formula & space group & system & method & remark & result & experiment \\
\hline
trigonal CsTlCl$_{2}$ & P$\bar{3}$m1, no. 164 & - & GGA-PBE & - & electron band mass 0.46 m0 & - \\
trigonal PbGeNAs & P3m1, no. 156 & - & GGA-PBEsol & doubtful: it includes the strain energy of another functional's geometry & enthalpy of formation 0.17 eV/atom & - \\
orthorhombic NaAgH$_{2}$O$_{2}$ & Pma2, no. 28 & - & HSE06@PBE & - & calculated minimum direct band gap 2.751 eV & - \\
TaSi & Fm-3m & - & GGA-PBE & - & N(E) within ~0.2 eV of E$_{F}$ 0.592 states/eV per atom; average v$_{F}$ 6.391 10⁵ m/s & - \\
Zr6CN5 & C2/m & +0.5% biaxial strain in the (010) plane & GGA-PBE & - & unit-cell parameter a 10.37 Å; unit-cell edge length b 4.607 Å; unit-cell edge length c 6.562 Å; crystallographic density D$_{x}$ 7.027 g/cc; mean NN distance 2.301 Å; minimum first-shell coordination distance d$_{min}$ of C 2.294 Å & - \\
cubic K$_{3}$LaI$_{6}$ & Fm$\bar{3}$m, no. 225 & - & vdW-DF-cx & doubtful & harmonic average of the effective mass of holes over crystal directions 1.335 m0 & - \\
reidite (ZrSiO$_{4}$) & - & - & rigid-ion Morse (force field) & - & atomic volume 9.9 Å3/atom & volume 10.09 Å³/atom (diffraction) \\
trigonal W$_{2}$V$_{2}$S$_{5}$Se$_{3}$ & P3m1, no. 156 & - & PBE+D3(BJ) & - & calculated band gap 0.00 eV & - \\
rhombohedral TiSiC$_{2}$ & R3m, no. 160 & +1.6% uniaxial strain parallel to [0001] & PET-OMAD-S (machine-learned potential) & without LO-TO splitting & ω$_{max}$(Γ) 729 1/cm & - \\
trigonal CaH$_{12}$O$_{6}$Br$_{2}$ & P321, no. 150 & -0.5% uniaxial strain parallel to [0001] & LAK & - & electron band mass 0.41 m0 & - \\
monoclinic TaCu & C2/m, no. 12 & +1% isotropic strain within the (010) plane & optB88-vdW & - & N(E) within ~0.2 eV of E$_{F}$ 0.683 states/eV per atom; elastic strain energy 1.514 meV/atom; mean in-plane stress (negative in compression) 1.868 GPa & - \\
trigonal InGaAlP$_{3}$ & P3m1, no. 156 & - & GFN1-xTB (tight binding) & - & G$_{VRH}$ 33.74 GPa; Young's modulus (Voigt–Reuss–Hill average) 87.39 GPa; elastic stiffness coefficient c$_{11}$ 120.7 GPa; elastic stiffness coefficient c$_{12}$ 47.32 GPa; elastic stiffness coefficient c$_{13}$ 42.04 GPa; elastic stiffness coefficient c$_{33}$ 136.3 GPa & - \\
NaNbO3 & Amm2 & - & DFT-LDA & - & orientationally averaged electronic relative permittivity ε$_{r}$,∞ 5.349 & - \\
rhombohedral ordered MoS$_{1.5}$Se$_{0.5}$ & R3m, no. 160 & -2% isotropic strain within the (0001) plane & PBE+D3(BJ) & - & unit-cell parameter a 3.120 Å; unit-cell edge length c 36.79 Å; crystallographic density D$_{x}$ 5.894 g/cc; mean NN distance 2.409 Å; minimum first-shell coordination distance d$_{min}$ of S 2.383 Å; first-shell S bond distance (max.) 2.394 Å & - \\
tetragonal Zn$_{3}$S$_{2}$Se & I$\bar{4}$m2, no. 119 & - & HSE06+D3(BJ) & - & calculated band gap 3.06 eV & - \\
monoclinic ordered Sn$_{0.25}$Si$_{0.75}$C & Cm, no. 8 & - & GFN1-xTB (tight binding) & without LO-TO splitting & ω$_{max}$(Γ) 806 1/cm & - \\